Crystal, Space group, System, experimental value, Method, Remark, Highest Γ-point phonon frequency [cm-1]
MoPt2Ni, P4/mmm, -, -, EAM (force field), without LO-TO splitting, 217
HfTiPt2W2, Imm2, -, -, DFT-PBEsol, without LO-TO splitting, 261
Hg4SiGe3Te4, P3m1, "biaxial ε∥ = -1.5%, (0001) plane", -, PET-OMat-S (machine-learned potential), without LO-TO splitting, 230
SbPO4, Cmcm, -, "SbPO4 (monoclinic layered, P21/m): highest zone-centre phonon = 1053 cm⁻¹ (powder, 300 K, Raman scattering)", DFT (r2SCAN), without LO-TO splitting, 1061
BaZn, Pm-3m, -, -, DFT-PBEsol, without LO-TO splitting, 105
FrAu2CuSe2, C2/m, "+2% [010] uniaxial strain, lateral dimensions fixed", -, DFT (r2SCAN), without LO-TO splitting, 301
Sr2GeO4, Ama2, "biaxial ε∥ = -2%, (010) plane", -, DFT (r2SCAN), without LO-TO splitting, 766
Nb5CN4, P-6m2, -, -, DFT-PBEsol, without LO-TO splitting, 687